Calculated properties

| Formula | Space group | Case | Theory | Remark | Result | measured |
|---|---|---|---|---|---|---|
| tetragonal BeAg₂SnSe₄ | #121 | biaxial ε∥ = +1%, (001) plane | r2SCAN | - | mean atomic volume 24.7 A^3/atom | - |
| trigonal Sn₂ZnSb₂ | #156 | - | PET-MAD-S 1.6 (machine-learned potential) | - | mean atomic volume 29.3 A^3/atom | - |
| monoclinic NbMoSe₄ | #6 | - | r2SCAN+D3(BJ) | - | lattice parameter a 5.874 Å; lattice constant b 3.390 Å; lattice parameter c 6.638 Å; mass density 6.648 g cm⁻³; average distance from each atom to its closest neighbor 2.545 Å; β (conventional cell) 107.5 deg | - |
| tetragonal Ag₂Bi₂ZrO₄Se₂ | #139 | biaxial ε∥ = -0.75%, (001) plane | r2SCAN | - | E_onset (α = 10 μm⁻¹) 1.758 eV; spectral reflectance at 589 nm 32.49 %; refractive index at a wavelength of 589 nm 3.400; refractive index at a wavelength of 193 nm 1.907; optical constant k at λ = 193 nm 1.827 | - |
| Mn6Te5S | R3 | +0.8% uniaxial strain along [11-20] | HSE06 | - | magnetic moment per atom 0.00 μB per atom | - |
| triclinic ordered Zn₀.₅Cd₀.₅P₄ | #2 | - | PET-MAD-S 1.6 (machine-learned potential) | without LO-TO splitting | ω_max(Γ) 462 cm^-1 | - |
| monoclinic SnGe₅ | #11 | biaxial ε∥ = +0.5%, (001) plane | MACE-MPA-0 (machine-learned potential) | - | strain energy 0.488 meV/atom; avg. in-plane stress (+ = tension) 0.617 GPa | - |
| Rb2NaNF6 | Fm-3m | - | SevenNet-0 (machine-learned potential) | - | B0 44 GPa | - |
| CsK2InBr4 | I4/mmm | at 4 GPa | r2SCAN | - | calculated Eg (direct) 2.382 eV | - |
| MnFe6Co | P4/mmm | +0.75% uniaxial strain along [001] | PBEsol | - | mean atomic volume 10.9 A^3/atom | - |
| monoclinic C₁₄H₁₂F₄Br₂N₂ | #14 | - | rVV10 | - | GH 6.49 GPa; Hill-averaged Young's modulus 16.69 GPa; ν (Hill average) 0.286 | - |
| hexagonal WNb₂S₆ | #187 | pressurized to 1 GPa | rev-vdW-DF2 | - | mean atomic volume 18.8 A^3/atom | - |
| orthorhombic Ag₂Zn₅Al | #55 | biaxial ε∥ = +3%, (010) plane | r2SCAN | - | lattice parameter a 5.825 Å; lattice constant b 10.65 Å; lattice parameter c 4.050 Å; mass density 7.527 g cm⁻³; average distance from each atom to its closest neighbor 2.658 Å; shortest Zn–X distance (X in the first shell) 2.653 Å | - |
| orthorhombic Fe₄CoCu₃B₄ | #38 | - | PET-OMat-S (machine-learned potential) | - | mean atomic volume 9.2 A^3/atom | - |
| Sb4SSe3Te2 | R3m | -2% biaxial strain in the (0001) plane | rev-vdW-DF2 | doubtful | me* 0.18 m0 | - |
| monoclinic TlCu₃Se₂ | #12 | biaxial ε∥ = -1.5%, (001) plane | r2SCAN | - | mean atomic volume 19.4 A^3/atom | - |
| rhombohedral Zn₂LaBiO₆ | #148 | - | evGW@r2SCAN | doubtful: differences from other cells or methods may come from unequal k-meshes, smearings or other settings | calculated energy gap 4.46 eV | - |
| orthorhombic Lu₃Pb₇ | #65 | - | r2SCAN | - | ΔHf -0.32 eV per atom | - |
| PbSi7C3Ge5 | R3m | - | PBEsol | - | N(E) within ~0.4 eV of EF 0.141 states/eV per atom | - |
| orthorhombic Fe₂Pd₆Au | #69 | ferromagnetic order | r2SCAN-L | doubtful: it includes the strain energy of another functional's geometry | ΔHf -0.05 eV per atom | - |
| orthorhombic Co₂PtPdNi₄ | #25 | - | EAM (force field) | without LO-TO splitting | ω_max(Γ) 290 cm^-1 | - |
| CdMnSi | P4/nmm | - | HSE06 | not the ground state | ΔHf 0.06 eV per atom | - |
| orthorhombic CdBe₄S₃Te₂ | #44 | applied [001]–[100] shear of +3.38% | M06-SX | - | calculated Eg (direct) 2.205 eV | - |
| tetragonal MgLi₂SiTe₄ | #121 | - | HSE06 | - | ΔHf -0.74 eV per atom | - |
| Ge4Si3C | R3m | +1.5% biaxial strain in the (11-20) plane | PBEsol | - | mean atomic volume 19.3 A^3/atom | - |
| Fe-langasite Sr₃Fe₃Si₂NbO₁₄ | - | spin-parallel state | HSE06 | doubtful: differences from other cells or methods may come from unequal k-meshes, smearings or other settings | maximum site-projected spin moment 3.841 μB | Sr3Fe3Si2NbO14 (P321): ordered moment 3.87 μB (for Fe, 1.8 K, neutron powder diffraction) |
| Zr2OsCo | R-3m | +1.5% biaxial strain in the (110) plane | r2SCAN | not the ground state | mean atomic volume 17.5 A^3/atom | - |
| trigonal Nb₂Ti₃Mo₄ | #164 | - | HISS | - | calculated energy gap 0.00 eV | - |
| Ta5Ga3 | I4/mcm | +1.6% biaxial strain in the (110) plane | r2SCAN | - | N(E) within ~0.4 eV of EF 0.552 states/eV per atom; avg. in-plane stress (+ = tension) 5.742 GPa | - |
| C2H8ZnN2O4Te2 | P21/c | at 8 GPa | rVV10 | - | mean atomic volume 10.7 A^3/atom | - |
| monoclinic La₄BiAs₂Te | #10 | - | PBEsol | - | mean atomic volume 31.1 A^3/atom | - |
| orthorhombic Sr₃LaRuZnO₈ | #38 | biaxial ε∥ = +1.6%, (100) plane | PBEsol | - | magnetic moment per atom 0.21 μB per atom | - |